DFT results

At the PET-OMat-S (machine-learned potential) level, LiAlSn2P4 (space group I-4) shows a volume per atom of 23.4 Å³/atom. At the DFT-PBEsol level, GeSi$_{2}$C$_{2}$ (space group R3m, No. 160) shows a volume per atom of 12.4 Å³/atom. At the MACE-MPA-0 (machine-learned potential) level, Ga$_{6}$N$_{5}$P (space group Cm, No. 8) (+4.5% uniaxial strain along [010]) shows a volume per atom of 13.4 Å³/atom. According to DFT-PBEsol, MoNiP$_{2}$ (space group P$\bar{3}$m1, No. 164) has a volume per atom of 13.1 Å³/atom. According to PET-MAD-S 1.6 (machine-learned potential), CoNi$_{3}$Si$_{4}$ (space group Pm, No. 6) (+2% biaxial strain in the (100) plane) has a volume per atom of 12.1 Å³/atom. According to DFT-PBE, BaIn$_{4}$Si$_{3}$ (space group P4/mmm, No. 123) has a volume per atom of 26.4 Å³/atom. At the DFT-PBE level, La$_{2}$RuAlO$_{6}$ (space group P4/mmm, No. 123) shows a volume per atom of 11.8 Å³/atom. At the WC level, Sc$_{2}$BGe$_{2}$ (space group I4/mmm, No. 139) shows a volume per atom of 18.2 Å³/atom. At the MACE-MPA-0+D3(BJ) (machine-learned potential) level, In$_{3}$Al$_{3}$AsSb$_{5}$ (space group Pmm2, No. 25) (-1% biaxial strain in the (001) plane) shows a volume per atom of 30.3 Å³/atom. At the PET-OMat-S (machine-learned potential) level, fluorite cerium(IV) oxide (space group Fm$\bar{3}$m, No. 225) (at 16 GPa) shows a volume per atom of 12.6 Å³/atom. Measurements on CeO2 (Fm-3m) at ambient pressure find a volume of 13.20 Å³/atom (diffraction). According to MACE-MPA-0 (machine-learned potential), titanium orthosilicate (TiSiO$_{4}$) (space group Pmmm, No. 47) (at 5 GPa) has a volume per atom of 9.2 Å³/atom. At the DFT (LDA) level, InGa$_{3}$As$_{4}$ (space group P3m1, No. 156) shows a volume per atom of 23.5 Å³/atom. At the PET-OMAD-S (machine-learned potential) level, Ta3Nb2N5 (space group Amm2) shows a volume per atom of 10.7 Å³/atom. According to DFT-r2SCAN, TiNiSi4 (space group Amm2) (at 2.5 GPa) has a volume per atom of 13.0 Å³/atom. At the DFT-PBE level, WRu (space group P$\bar{6}$m2, No. 187) shows a volume per atom of 15.0 Å³/atom. At the DFT-PBEsol level, elemental silver (Ag) (space group I4/mmm, No. 139) shows a volume per atom of 16.8 Å³/atom. In experiments on Ag (Fm-3m), the volume is 17.06 Å³/atom (diffraction). According to PET-OMat-S (machine-learned potential), SiC (space group Cm) has a volume per atom of 10.9 Å³/atom. When SiC (R3m) is measured, the volume is 10.33 Å³/atom (diffraction). According to rev-vdW-DF2, Fe$_{3}$SSe$_{2}$ (space group P4/nmm, No. 129) (+0.8% biaxial strain in the (001) plane) has a volume per atom of 17.5 Å³/atom. At the PET-OMat-S (machine-learned potential) level, Ag$_{2}$In$_{2}$GeS$_{6}$ (space group Cc, No. 9) shows a volume per atom of 24.4 Å³/atom. At the optB88-vdW level, InSbSe$_{3}$ (space group R3m, No. 160) (at 8 GPa) shows a volume per atom of 23.4 Å³/atom. According to MACE-MPA-0 (machine-learned potential), HgZnSe2 (space group P3m1) (+1.6% biaxial strain in the (10-10) plane) has a volume per atom of 27.6 Å³/atom. According to PET-OMat-S (machine-learned potential), Fe$_{3}$CdSn (space group R3m, No. 160) has a volume per atom of 16.0 Å³/atom. According to PET-OMAD-S (machine-learned potential), TaAl (space group P$\bar{6}$m2, No. 187) has a volume per atom of 16.7 Å³/atom. According to SevenNet-0 (machine-learned potential), Sr$_{2}$FeVO$_{6}$ (space group P4/mmm, No. 123) (at 4 GPa) has a volume per atom of 11.7 Å³/atom.